According to HSE, rhombohedral HfCaO3 (R3c, rhombohedral) (remark: doubtful: two programs disagree under PBEsol) has a lattice parameter c of 14.26 Å.

At the r²SCAN level, trigonal Ge3Si2C (P3m1, trigonal) (+1% (10-10) biaxial strain) shows a lattice parameter c of 9.204 Å, a density of 4.293 g/cm³, an average distance from each atom to its closest neighbor of 2.166 Å, a shortest Si nearest-neighbour distance of 1.898 Å, a d_max from Si to its first coordination shell of 2.424 Å and an ε⊥ (normal to the (10-10) plane) of -0.553 %.

According to HSE, wurtzite ZnO (P6_3mc, hexagonal) (-1% (10-10) biaxial strain) has a lattice parameter c of 5.170 Å, a density of 5.712 g/cm³, an average distance from each atom to its closest neighbor of 1.972 Å, a shortest Zn nearest-neighbour distance of 1.972 Å, a d_max from Zn to its first coordination shell of 1.981 Å and an ε⊥ (normal to the (10-10) plane) of 1.071 %. Experiment gives unstrained ZnO (wurtzite, P63mc) a = 3.249, c = 5.205 Å (synthetic) and a density of 5.7 g/cm³ (300 K).

According to r²SCAN, rhombohedral LuNaPo2 (R-3m, rhombohedral) (under uniaxial strain of +2.4% in the [11-20] direction) has a lattice parameter c of 22.93 Å, a density of 7.643 g/cm³, an average distance from each atom to its closest neighbor of 3.163 Å, a shortest Lu nearest-neighbour distance of 3.118 Å, a d_max from Lu to its first coordination shell of 3.146 Å and a ⟨ε⊥⟩ of -0.596 %.

According to r²SCAN, trigonal Ti2Hf2P (P-3m1, trigonal) (remark: doubtful) has a lattice parameter c of 10.00 Å.

According to r²SCAN, BaSr4N2S2 (C2/m) (remark: doubtful: two programs disagree under PBEsol) has a lattice parameter c of 8.202 Å.

At the r²SCAN level, hexagonal Li3P (P6_3/mmc, hexagonal) (under an applied pressure of 6 GPa) (remark: doubtful) shows a lattice parameter c of 7.205 Å. In experiments on Li3P (Na3As type, P63/mmc) at ambient pressure, a = 4.264, c = 7.579 Å.

At the GGA-PBEsol level, tetragonal HgNa2O2 (I4/mmm, tetragonal) (under uniaxial strain of -1.5% in the [100] direction) shows a lattice parameter c of 13.37 Å, a density of 6.058 g/cm³, an average distance from each atom to its closest neighbor of 2.130 Å, a shortest Na nearest-neighbour distance of 2.340 Å, a d_max from Na to its first coordination shell of 2.418 Å and a ⟨ε⊥⟩ of 0.248 %. As measured, unstrained HgNa2O2 (I4/mmm) has a = 3.42, c = 13.32 Å (diffraction).

At the r²SCAN level, RuB (P-6m2) (-2% biaxial strain in the (10-10) plane) shows a lattice parameter c of 2.788 Å, a density of 9.493 g/cm³, an average distance from each atom to its closest neighbor of 2.150 Å, a shortest Ru nearest-neighbour distance of 2.150 Å, a d_max from Ru to its first coordination shell of 2.166 Å and an ε⊥ (normal to the (10-10) plane) of 1.352 %. Measurements on unstrained RuB (WC type, P-6m2) find a = 2.852, c = 2.855 Å.

According to r2SCAN+rVV10, hexagonal BN (under uniaxial strain of -0.75% in the [1-100] direction) (remark: doubtful) has a lattice parameter c of 6.526 Å. Experiment gives unstrained BN (hexagonal, graphite type, P63/mmc) a = 2.51, c = 6.69 Å (298 K).

According to r²SCAN, rhombohedral PbK2Se2O8 (R-3m, rhombohedral) (-1.6% (11-20) biaxial strain) has a lattice parameter c of 20.81 Å, a density of 4.871 g/cm³, an average distance from each atom to its closest neighbor of 1.865 Å, a shortest O nearest-neighbour distance of 1.636 Å, a d_max from O to its first coordination shell of 1.652 Å and an ε⊥ (normal to the (11-20) plane) of 1.421 %. Measurements on unstrained PbK2Se2O8 (R-3m) find a = 5.706, c = 21.134 Å (298 K, powder X-ray diffraction).

According to r²SCAN, tetragonal Zn2NbTi (P4/mmm, tetragonal) (under uniaxial strain of +2% in the [100] direction) has a lattice parameter c of 3.878 Å, a density of 7.238 g/cm³, an average distance from each atom to its closest neighbor of 2.770 Å, a shortest Ti nearest-neighbour distance of 2.770 Å, a d_max from Ti to its first coordination shell of 2.835 Å and a ⟨ε⊥⟩ of -0.647 %.

According to r²SCAN, tetragonal MnBaGe (P4/nmm, tetragonal) (-3% (100) biaxial strain) (remark: doubtful: this method may have relaxed the cell to another structure than the given one) has a lattice parameter c of 9.769 Å and a density of 4.841 g/cm³. Experimentally, unstrained MnBaGe (P4/nmm) has a = 4.521, c = 7.906 Å (diffraction).

According to r²SCAN, rhombohedral Al5N2As2Sb (R3m, rhombohedral) (remark: doubtful) has a lattice parameter c of 46.72 Å.

According to r²SCAN, tetragonal ZnLa2Ca (P4/mmm, tetragonal) (+1.6% (100) biaxial strain) has a lattice parameter c of 9.239 Å, a density of 4.589 g/cm³, an average distance from each atom to its closest neighbor of 3.358 Å, a shortest Zn nearest-neighbour distance of 3.204 Å, a d_max from Zn to its first coordination shell of 3.204 Å and an ε⊥ (normal to the (100) plane) of -1.210 %.

At the r²SCAN level, monoclinic As2Te2Se (P2_1/m, monoclinic) (remark: doubtful) shows a lattice parameter c of 12.73 Å and a β (conventional cell) of 91.19 deg.

At the r²SCAN level, tetragonal Al2CuAgTe4 (I-4, tetragonal) (+1% (100) biaxial strain) shows a lattice parameter c of 12.24 Å, a density of 5.223 g/cm³, an average distance from each atom to its closest neighbor of 2.638 Å, a shortest Te nearest-neighbour distance of 2.607 Å, a d_max from Te to its first coordination shell of 2.778 Å and an ε⊥ (normal to the (100) plane) of -1.192 %.

According to r²SCAN, β-Ge3N4 (P6_3/m, hexagonal) (-2% (10-10) biaxial strain) has a lattice parameter c of 3.019 Å, a density of 5.400 g/cm³, an average distance from each atom to its closest neighbor of 1.818 Å, a shortest N nearest-neighbour distance of 1.814 Å, a d_max from N to its first coordination shell of 1.843 Å and an ε⊥ (normal to the (10-10) plane) of 1.638 %. Measurements on unstrained Ge3N4 (hexagonal) find a density of 5.25 g/cm³ (powder, 298 K). Measurements on unstrained Ge3N4 (β, P63/m) find a = 8.028, c = 3.077 Å.

According to r²SCAN, hexagonal W2N (P6_3/mmc, hexagonal) (+3% (10-10) biaxial strain) has a lattice parameter c of 10.63 Å, a density of 16.93 g/cm³, an average distance from each atom to its closest neighbor of 2.186 Å, a shortest N nearest-neighbour distance of 2.186 Å, a d_max from N to its first coordination shell of 2.215 Å and an ε⊥ (normal to the (10-10) plane) of -2.928 %. Experimentally, unstrained W2N (cubic, Fm-3m) has a density of 17.7 g/cm³.

According to r²SCAN, tetragonal PtSrTe (I4_1md, tetragonal) (remark: doubtful: two programs disagree under PBEsol) has a lattice parameter c of 15.98 Å.

At the r2SCAN+rVV10 level, trigonal GeSn2S2Se4 (P3m1, trigonal) (remark: doubtful: two programs disagree under rVV10) shows a lattice parameter c of 18.36 Å.

According to r²SCAN, trigonal InHgRbF6 (P312, trigonal) (remark: doubtful: two programs disagree under PBEsol) has a lattice parameter c of 5.794 Å.

According to r²SCAN, rhombohedral AlBNAs (R3m, rhombohedral) (-1% (11-20) biaxial strain) has a lattice parameter c of 16.09 Å, a density of 4.318 g/cm³, an average distance from each atom to its closest neighbor of 1.785 Å, a shortest Al nearest-neighbour distance of 1.935 Å, a d_max from Al to its first coordination shell of 1.945 Å and an ε⊥ (normal to the (11-20) plane) of 0.355 %.

According to r²SCAN, tetragonal Cs2PoBrCl5 (I4mm, tetragonal) (+2% (100) biaxial strain) has a lattice parameter c of 10.90 Å, a density of 3.799 g/cm³, an average distance from each atom to its closest neighbor of 2.890 Å, a shortest Cl nearest-neighbour distance of 2.615 Å, a d_max from Cl to its first coordination shell of 2.621 Å and an ε⊥ (normal to the (100) plane) of -1.072 %.

According to r²SCAN, Pb2SnSSe2 (P-3m1) (-1% biaxial strain in the (10-10) plane) has a lattice parameter c of 10.40 Å, a density of 7.279 g/cm³, an average distance from each atom to its closest neighbor of 2.989 Å, a shortest Sn nearest-neighbour distance of 2.998 Å, a d_max from Sn to its first coordination shell of 3.010 Å and an ε⊥ (normal to the (10-10) plane) of 0.897 %.

According to r²SCAN, rhombohedral BeK2Rb2AsP (R3m, rhombohedral) (under uniaxial strain of -3% in the [11-20] direction) has a lattice parameter c of 26.60 Å, a density of 2.473 g/cm³, an average distance from each atom to its closest neighbor of 2.815 Å, a shortest P nearest-neighbour distance of 1.978 Å, a d_max from P to its first coordination shell of 1.978 Å and a ⟨ε⊥⟩ of 0.757 %.

According to HSE, rhombohedral TaLaBa2O6 (R-3, rhombohedral) (under uniaxial strain of +1.6% in the [1-100] direction) has a lattice parameter c of 14.83 Å, a density of 7.097 g/cm³, an average distance from each atom to its closest neighbor of 2.185 Å and a ⟨ε⊥⟩ of -0.623 %.

At the GGA-PBEsol level, monoclinic ordered Mg0.5Hg0.5S (C2/m, monoclinic) (remark: doubtful) shows a lattice parameter c of 6.600 Å.

According to GGA-PBEsol, orthorhombic AlAg2Eu2 (Immm, orthorhombic) (remark: doubtful) has a lattice parameter c of 9.198 Å.

At the r²SCAN level, rhombohedral Ni3Ba (R-3m, rhombohedral) (remark: doubtful) shows a lattice parameter c of 15.95 Å, a shortest Ba nearest-neighbour distance of 2.872 Å and a d_max from Ba to its first coordination shell of 2.872 Å.

At the r²SCAN level, hexagonal ZnNb2C (P6_3/mmc, hexagonal) (+1% (10-10) biaxial strain) shows a lattice parameter c of 13.77 Å, a density of 7.432 g/cm³, an average distance from each atom to its closest neighbor of 2.349 Å, a shortest C nearest-neighbour distance of 2.173 Å, a d_max from C to its first coordination shell of 2.184 Å and an ε⊥ (normal to the (10-10) plane) of -0.766 %.

According to r²SCAN, tetragonal In3CdBa (I-4m2, tetragonal) (under uniaxial strain of +2% in the [100] direction) has a lattice parameter c of 12.25 Å, a density of 6.640 g/cm³, an average distance from each atom to its closest neighbor of 3.072 Å, a shortest Ba nearest-neighbour distance of 3.762 Å, a d_max from Ba to its first coordination shell of 3.962 Å and a ⟨ε⊥⟩ of -0.511 %.